DFT results

When MgCdSe<sub>2</sub> (magnesium cadmium selenide) (Cm) (at 1 gigapascals) is calculated with HSE06 hybrid DFT, the V/N is 27.1 A^3/atom. When YZn<sub>2</sub>Al<sub>2</sub> intermetallic (I4/mmm) is calculated with SevenNet-0 (machine-learned potential), the C44 is 23.38 GPa, the ν<sub>H</sub> is 0.387, the aggregate compressional wave velocity V<sub>P</sub> is 4.696 km/s, the polycrystalline transverse sound velocity is 2.014 km/s and the Debye temperature Θ<sub>D</sub> from the average sound velocity is 255.9 K. We ran DFT (PBEsol) on MgCdO<sub>2</sub> (magnesium cadmium oxide) (R-3m) and found that its ΔH<sub>f</sub> is -1.87 eV per atom. When BeBaSbH (P3m1) is calculated with PET-OMAD-S (machine-learned potential), the bulk modulus is 47 GPa. When CuAu-type InMg is calculated with DFT (PBEsol) (remark: without LO-TO splitting), the top zone-centre optical mode is 200 1/cm. We ran PBEsol+SOC on FePdOTe (P4/nmm) and found that its net magnetization is 0.77 Bohr magnetons per atom. We ran MACE-MPA-0 (machine-learned potential) on CaSnWO<sub>6</sub> (calcium tin tungsten oxide) (P312) and found that its C44 is 38.45 GPa, its ν<sub>H</sub> is 0.294, its aggregate compressional wave velocity V<sub>P</sub> is 5.333 km/s, its polycrystalline transverse sound velocity is 2.879 km/s and its Debye temperature Θ<sub>D</sub> from the average sound velocity is 396.7 K. We ran r2SCAN meta-GGA on rhombohedral Sr2AsBr (#166) (under biaxial strain of +3.6% in the (0001) plane, other dimensions fixed) (remark: without LO-TO splitting) and found that its top zone-centre optical mode is 144 1/cm. We ran DFT (PBEsol) on MnZnSi (manganese zinc silicide) (I4/mmm) (remark: doubtful) and found that its net magnetization is 0.11 Bohr magnetons per atom. We ran HSE06+D3(BJ) on Si2STeSe2 (#8) (remark: without LO-TO splitting) and found that its top zone-centre optical mode is 562 1/cm. When MgCN2 (P63/mmc) is calculated with r2SCAN meta-GGA, the V/N is 10.9 A^3/atom. We ran DFT (PBEsol) on Nb<sub>2</sub>PbBaN<sub>2</sub>O<sub>4</sub> (I4mm) (remark: doubtful: the cell and its end members may not have kept one structure) and found that its ΔE<sub>mix</sub> vs. I4cm PbNbNO<sub>2</sub> and I4cm BaNbNO<sub>2</sub> is 4.726 meV per atom. When Sc<sub>4</sub>AlGaN<sub>2</sub> (scandium aluminum gallium nitride) (P-6m2) is calculated with DFT (PBEsol) (remark: doubtful), the ρ<sub>ph</sub>(300 K) along c is 174.2 μΩ-cm. When SrAg<sub>5</sub>Ga intermetallic (I-4m2) is calculated with SCAN, the density of states within about 0.2 eV of the Fermi energy is 0.349 states/eV per atom. When In<sub>2</sub>Ga<sub>3</sub>As<sub>3</sub>Bi<sub>2</sub> (R3m) is calculated with PET-OMat-S (machine-learned potential), the bulk modulus is 41 GPa. In experiments on MgO (Fm-3m), the volume is 9.34 Å³/atom (296 K, diffraction). We ran BEEF-vdW on periclase (MgO) and found that its V/N is 9.7 A^3/atom. When Ga<sub>5</sub>Al<sub>3</sub>Si<sub>4</sub>O<sub>20</sub> (P1) is calculated with DFT (PBEsol) (remark: doubtful: the cell isn't fully relaxed), the hole effective mass (harmonic mean over directions) is 2.850 m0, the Voigt–Reuss–Hill shear modulus is 73.94 GPa, the Hill-averaged Young's modulus is 188.3 GPa, the Γ-point frequency of the computational cell's topmost phonon branch is 1059 1/cm, the ΔE<sub>mix</sub> vs. Pnnm Al<sub>2</sub>SiO<sub>5</sub> and Pnnm Ga<sub>2</sub>SiO<sub>5</sub> is 3.505 meV per atom and the ν<sub>H</sub> is 0.274. When TaP<sub>2</sub> (tantalum phosphide) (C2/m) is calculated with r2SCAN meta-GGA, the average nearest-neighbor distance at the 8-coordinate Ta site is 2.597 Å. We ran HSE06 hybrid DFT on VHf<sub>2</sub>NbC<sub>4</sub> (vanadium hafnium niobium carbide) (Pmmm) (remark: doubtful: it includes the strain energy of another functional's geometry) and found that its ΔH<sub>f</sub> is -0.72 eV per atom. When AgF<sub>3</sub> (silver fluoride) (R-3c) is calculated with HSE06 hybrid DFT (remark: doubtful), the V/N is 16.8 A^3/atom. We ran SevenNet-0 (machine-learned potential) on Ni<sub>2</sub>B (nickel boride) (C2/m) and found that its lowest q = 0 optical phonon frequency ν<sub>opt</sub> (minus sign if imaginary) is 149.2 1/cm. When SnCdTe<sub>2</sub> (tin cadmium telluride) (P3m1) is calculated with r2SCAN+rVV10, the lowest q = 0 optical phonon frequency ν<sub>opt</sub> (minus sign if imaginary) is 12.07 1/cm. When SrMgSi<sub>4</sub> (strontium magnesium silicide) (P6/mmm) is calculated with PET-MAD-S 1.6 (machine-learned potential), the lowest q = 0 optical phonon frequency ν<sub>opt</sub> (minus sign if imaginary) is -48.28 1/cm. Experimentally, Ti2S (Pnnm) has a volume of 14.72 Å³/atom (diffraction). When Ti<sub>2</sub>S (titanium sulfide) (P6<sub>3</sub>/mmc) is calculated with mBEEF, the V/N is 15.9 A^3/atom. We ran r2SCAN+rVV10 on CdZn4S4Se (Imm2) (on the lattice of MgZn4S4Se) and found that its computed minimum vertical band gap is 2.099 eV. When CdLi<sub>2</sub>SiSeSTe<sub>2</sub> (Cm) is calculated with DFT (PBEsol), the bulk modulus is 34 GPa. We ran DFT-LDA on MoAl<sub>4</sub> intermetallic (I4/m) and found that its V/N is 14.8 A^3/atom. We ran EAM (force field) on TaPtCuAl intermetallic (F-43m) and found that its C11 is 99.01 GPa, its C12 is 124.6 GPa and its C44 is 46.18 GPa. We ran AFQMC on BaMg<sub>2</sub>P<sub>2</sub> (barium magnesium phosphide) (I4/mmm) and found that its E<sub>coh</sub> per atom is 3.504 eV per atom. Experimentally, unstrained NbLiO2 (P63/mmc) has a volume of 9.66 Å³/atom (diffraction). We ran SOGGA on layered NbLiO<sub>2</sub> (-2% isotropic strain within the (10-10) plane) and found that its V/N is 9.0 A^3/atom. We ran N12 on Li2Be2PAs (P-6m2) and found that its electron effective mass is 0.22 m0. When Nb6CN2 (P-31m) is calculated with PBEsol+DMFT, the largest screened d-shell local moment in the paramagnetic phase is 0.049 Bohr magnetons, the maximum equal-time d-shell moment is 1.682 Bohr magnetons and the quasiparticle mass enhancement 1/Z is 1.098.